Simulation summary

SevenNet-l3i5 (machine-learned potential) gives HfZr2TiN4 (Cm) an isotropic aggregate VS of 3.933 km s⁻¹ and a Debye temperature derived from elastic moduli of 577.4 K.

PBE predicts that TiVGe4 (F222) has an average volume per atom of 15.5 Å³ per atom.

RPBE predicts that Zr₂CaBaO₆ (P4/mmm, tetragonal) (remark: doubtful: it includes the strain energy of another functional's geometry) has a formation energy per atom of -3.03 eV atom⁻¹.

PBE predicts that Ti₂ScKO₆ (I4̄2m, tetragonal) (remark: doubtful: it includes the strain energy of another functional's geometry) has a formation energy per atom of -2.85 eV atom⁻¹.

r2SCAN gives Zn₃CdMg₂O₆ (Cm, monoclinic) (-1.5% uniaxial strain along [001]) a lowest optical-branch frequency at the BZ center (negative for an imaginary mode) of 62.16 cm-1, a ⟨ε∞⟩ of 3.876 and a mean long-wavelength refractive index of 1.969.

r2SCAN gives titanium monoxide (P4₂/mmc, tetragonal) (at 10 GPa) an average band velocity magnitude at EF of 2.271 10⁵ m/s.

MACE-MPA-0+D3(BJ) (machine-learned potential) gives lanthanum tantalate (P4̄m2, tetragonal) a formation energy per atom of -3.16 eV atom⁻¹.

CHGNet 0.3.0 (machine-learned potential) predicts that NiPdCoFe (Pmmm, orthorhombic) (+3% biaxial strain in the (100) plane) has an average volume per atom of 12.4 Å³ per atom.

rigid-ion Morse (force field) predicts that ordered Zr₀.₅Ti₀.₅O₂ (P4̄m2, tetragonal) (at 2 GPa) has an average volume per atom of 11.1 Å³ per atom.

PBE gives a sheet of Li2Ga2S3Te (on the lattice of In2Ga2S3Te) a calculated E_gap of 0.00 eV.

MACE-MPA-0 (machine-learned potential) predicts that PbSi4C3Ge2 (P3m1) has a formation energy per atom of 0.08 eV atom⁻¹.

PBEsol gives CuPt-ordered In₀.₅Ga₀.₅Sb (at 2 GPa) an average volume per atom of 30.4 Å³ per atom.

As measured, InN (F-43m) has a highest zone-centre phonon of 457 cm⁻¹ (film, Raman scattering). PBE predicts that rock-salt InN (Fm-3m) (on the lattice of ZrN) (remark: without LO-TO splitting) has a highest phonon wavenumber at q = 0 (without LO–TO splitting) of 323 cm-1.

PBE predicts that GaYN₂ (P3m1, trigonal) (+1.2% biaxial strain in the (0001) plane) has an average volume per atom of 15.4 Å³ per atom.

PBE gives Ga2LuAlO6 (R3) a cell parameter a of 5.186 Å, a c of 13.58 Å, a theoretical density of 6.889 g/cm³ and an average nearest-neighbor distance of 1.958 Å.

CHGNet 0.3.0 (machine-learned potential) gives hexagonal Na3P (P63/mmc) a GH of 8.77 GPa, a VRH-averaged elastic modulus E of 23.87 GPa, an elastic stiffness coefficient c11 of 45.30 GPa, an elastic stiffness coefficient c12 of 28.25 GPa, an elastic stiffness coefficient c13 of 15.37 GPa and an elastic stiffness coefficient c33 of 49.40 GPa.

HSE06@PBE gives ZrHfGe₂O₈ (I4̄, tetragonal) (-3% biaxial strain in the (001) plane) a calculated minimum direct band gap of 6.442 eV.

PET-MAD-S 1.6 (machine-learned potential) predicts that ordered W₀.₅Mo₀.₅N (P6̄m2, hexagonal) (+1.8% shear strain between [11-20] and [0001]) has an E_strained − E_unstrained of 2.495 meV per atom and a shear stress of 4.397 GPa.

BLYP gives a free-standing 2D crystal of ordered In₀.₇₅Ga₀.₂₅Te (+4.5% biaxial strain in its plane) a calculated minimum direct band gap of 0.737 eV.

GLLB-SC gives ZnMg₂O₃ (I4/mmm, tetragonal) (+1.6% biaxial strain in the (001) plane) a me* of 0.35 m_e.

SevenNet-l3i5+D3(BJ) (machine-learned potential) gives lanthanum lutetium oxide (P3m1, trigonal) an average volume per atom of 14.4 Å³ per atom.

PET-OMat-S (machine-learned potential) predicts that Tl₃Hf₄ (P6/mmm, hexagonal) has an incompressibility of 99 GPa.

r²SCAN+rVV10 gives AlIn₂Sb₃ (P3m1, trigonal) an average volume per atom of 32.7 Å³ per atom.

PBEsol predicts that pyrochlore Sb₂Mn₂O₇ (remark: not the ground state) has a Poisson's ratio from the Hill-averaged bulk and shear moduli of 0.304, a polycrystalline P-wave velocity of 7.024 km s⁻¹, an isotropic aggregate VS of 3.725 km s⁻¹ and a Debye temperature derived from elastic moduli of 554.2 K.

PBEsol predicts that MgTaNbO6 (P-421m) (-1.2% biaxial strain in the (001) plane) has a cell parameter a of 4.669 Å, a c of 9.238 Å, a theoretical density of 6.499 g/cm³, an average nearest-neighbor distance of 1.983 Å, a shortest Nb nearest-neighbour distance of 1.970 Å and a longest Nb bond length in the first coordination shell of 1.992 Å.

r2SCAN predicts that ordered CoSi₀.₂₅Ge₀.₇₅ (R3, rhombohedral) has a GH of 95.12 GPa, a VRH-averaged elastic modulus E of 244.5 GPa, an elastic stiffness coefficient c11 of 323.6 GPa, an elastic stiffness coefficient c12 of 130.1 GPa, an elastic stiffness coefficient c13 of 115.8 GPa and an elastic stiffness coefficient c33 of 335.5 GPa.

r2SCAN predicts that NbRuSr₂O₆ (I4/m, tetragonal) has a mean density of states in a window of roughly ±0.2 eV centred on EF of 0.319 states/eV per atom, an electron spin polarization in an energy window around EF of -99.91 % and a highest spin magnetic moment among all atomic sites of 0.824 μ_B.

PET-OMat-S (machine-learned potential) predicts that D022 TiAl3 (I4/mmm) has a total-energy difference E − E_C2/m of -236.1 meV per atom.

HSE06 gives BiMnRb (P4/nmm, tetragonal) a magnetization M of 0.00 μ_B/atom.

PBEsol gives AlGa2P3 (P3m1) a Debye temperature derived from elastic moduli of 457.2 K.

PET-OMat-S (machine-learned potential) predicts that Zn₂Mg₂S₃Te (P3m1, trigonal) has a lowest optical-branch frequency at the BZ center (negative for an imaginary mode) of 37.79 cm-1.

r²SCAN+rVV10 gives MoTaS₄ (P6̄m2, hexagonal) (on the lattice of TaMoSe4) a mean density of states in a window of roughly ±0.2 eV centred on EF of 0.403 states/eV per atom.